Calculated properties

Crystal	Space group	System	Functional	Result	observed
GaAl2N3	C222	at 2.5 GPa	PBEsol	calculated energy gap 3.2 eV	GaAl2N3 (alloy, P63mc): band gap = 4.87 eV (film, optical transmittance and reflectance)
CaZnO2	R-3m, No. 166	R-3m configuration, 25% heteroatomic pairs	rigid-ion Morse (force field)	average volume per atom 11 Å3/atom	-
CsLiPb2Cl6	P4/mmm	-	PBE	average volume per atom 37 Å3/atom	-
gamma-stannous fluoride	P4_12_12, No. 92	(001) plane strained biaxially by -1%	LAK	strain energy 0.864 meV/atom; mean in-plane stress (negative in compression) -0.503 GPa	-